DFT results

Compound & Space group & Case & Theory & Remark & Result & measured \\
\hline
Bi4Ge3O12 & I-43d & - & r2SCAN0 & - & static dielectric constant 13.8 & static permittivity 16.4 (eulytite, single crystal, 298 K) \\
Magnéli phase tetravanadium heptoxide & - & - & BLYP & - & magnetic moment 0.55 μB per atom & - \\
BaNaP3O9 & P2_12_12_1, no. 19 & - & r2SCAN & - & volume 14.2 Å³ per atom & volume 14.02 Å³/atom (diffraction) \\
aluminum chloride & C2/m, no. 12 & - & LAK & - & lattice constant a 5.964 Å; lattice constant b 10.321 Å; lattice constant c 6.148 Å; cell angle β 108.34 degrees & a = 5.914, b = 10.234, c = 6.148 Å (diffraction structure refinement, on the paper's own axes) \\
α-silver gallium oxide & - & - & BEEF-vdW & - & lattice constant a 3.055 Å; lattice constant c 18.940 Å & a = 2.989, c = 18.523 Å (3-layer polytype, powder XRD) \\
magnesium tetraboride & Pnma, no. 62 & - & PBE0 & - & theoretical band gap 1.28 eV & - \\
cubic strontium germanate & - & - & r2SCAN0 & - & formation energy -2.47 eV per atom & - \\
calcite-type magnesium carbonate & - & - & HSE06 & - & elastic constant C33 154 GPa; elastic constant C44 55.0 GPa; elastic constant C66 91.7 GPa & C33 153.7 GPa (Brillouin spectroscopy), C44 54.8 GPa (magnesite), C66 93 GPa (Brillouin scattering) \\
zincblende manganese sulfide & - & - & r2SCAN+D4 & in its own antiferromagnetic order & magnetic moment 0.00 μB per atom & - \\
γ-germanium nitride & Fd-3m, no. 227 & on the r2SCAN structure & r2SCAN0 & - & theoretical band gap 4.46 eV & - \\
olivine-type beryllium aluminate & - & - & r2SCAN0 & - & static dielectric constant 8.5 & static permittivity 8.93 (chrysoberyl) \\
BaSn5 & P6/mmm & - & RPBE & - & lattice constant a 5.498 Å; lattice constant c 7.338 Å & a = 5.37, c = 7.097 Å (hexagonal, single crystal, 300 K, single-crystal X-ray diffraction) \\